r2SCAN+rVV10 gives tetragonal TlInSe$_2$ a lattice parameter a of 8.060 angstrom and a cell parameter along the c axis of 6.859 angstrom. Experiment gives it a = 8.084, c = 6.844 Å (TlSe type, 298 K, X-ray powder diffraction).
r2SCAN-L predicts that monoclinic Cu$_2$GeS$_3$ (space group Cc) has a lattice parameter a of 6.448 angstrom, a unit cell dimension b of 11.266 angstrom, a cell parameter along the c axis of 6.474 angstrom and a unit-cell angle β of 108.99 deg. In experiments on it, a = 6.439, b = 11.307, c = 6.42 Å (polycrystal, powder XRD, on the paper's own axes).
r2SCAN+D3 gives CsCl-type ScAl a lattice parameter a of 3.348 angstrom. In the lab, it shows a = 3.45 Å (CsCl type, 298 K).
DFT-r2SCAN gives Ba$_6$Ge$_{25}$ clathrate a lattice parameter a of 14.646 angstrom. When Ba6Ge25 (P4132) is measured, a = 14.563 Å (298 K, XRD).
rev-vdW-DF2 gives AuCl$_3$ (space group P2$_1$/c) a lattice parameter a of 6.454 angstrom, a unit cell dimension b of 11.031 angstrom, a cell parameter along the c axis of 6.485 angstrom and a unit-cell angle β of 114.14 deg. Experiment gives it a = 6.57, b = 11.04, c = 6.44 Å (X-ray cell quoted from Acta Cryst. 11, on the paper's own axes).
optB88-vdW gives inverse spinel Fe$_2$TiO$_4$ (space group Imma) a lattice parameter a of 5.846 angstrom, a unit cell dimension b of 6.005 angstrom and a cell parameter along the c axis of 8.537 angstrom.
DFT-HSE06 predicts that LiMnPO4 (space group Pnma) has a lattice parameter a of 10.461 angstrom, a unit cell dimension b of 6.100 angstrom and a cell parameter along the c axis of 4.734 angstrom. Measurements on it find a = 10.46, b = 6.1, c = 4.744 Å (diffraction, on the paper's own axes).
DFT-HSE06 predicts that rhombohedral Bi (space group R-3m) has a lattice parameter a of 4.515 angstrom and a cell parameter along the c axis of 12.221 angstrom. Experimentally, Bi (R-3m) has a = 4.546 Å (rhombohedral).
optB88-vdW predicts that Ti$_2$GeC MAX phase (space group P6$_3$/mmc) has a lattice parameter a of 3.095 angstrom and a cell parameter along the c axis of 12.927 angstrom. In experiments on it, a = 3.079 Å (powder).
DFT-PBE predicts that alpha-Sc has a lattice parameter a of 3.320 angstrom and a cell parameter along the c axis of 5.162 angstrom. Measurements on it find a = 3.309, c = 5.273 Å.
PBE+D3 gives Nd$_2$Zr$_2$O$_7$ (space group Fd$\bar{3}$m) a lattice parameter a of 10.703 angstrom. In the lab, Nd2Zr2O7 (Fd-3m) shows a = 10.648 Å (pyrochlore).
r2SCAN+rVV10 predicts that CuAl2-type Zr$_2$Ni has a lattice parameter a of 6.456 angstrom and a cell parameter along the c axis of 5.219 angstrom. In the lab, it shows a = 6.483, c = 5.267 Å (CuAl2 (C16) type, 298 K).
r2SCAN0 predicts that zincblende AgI has a lattice parameter a of 6.594 angstrom. In the lab, it shows a = 6.473 Å (sphalerite, 298 K).
AM05 gives Cu3PS4 (space group Pmn21) a lattice parameter a of 7.182 angstrom, a unit cell dimension b of 6.250 angstrom and a cell parameter along the c axis of 5.996 angstrom. In experiments on it, a = 7.289, b = 6.334, c = 6.083 Å (single crystal, 296 K, single-crystal XRD, on the paper's own axes).
HSE06+D3 gives TlTiO(PO4) (space group Pna21) (remark: D3 may have made this false) a lattice parameter a of 13.035 angstrom, a unit cell dimension b of 6.573 angstrom and a cell parameter along the c axis of 10.436 angstrom. As measured, it has a = 12.906, b = 6.468, c = 10.519 Å (293 K, diffraction, on the paper's own axes).
PBE0 predicts that AlB2-type NbB$_2$ (space group P6/mmm) has a lattice parameter a of 3.098 angstrom and a cell parameter along the c axis of 3.284 angstrom. When it is measured, a = 3.086, c = 3.306 Å (AlB2 type, X-ray diffraction).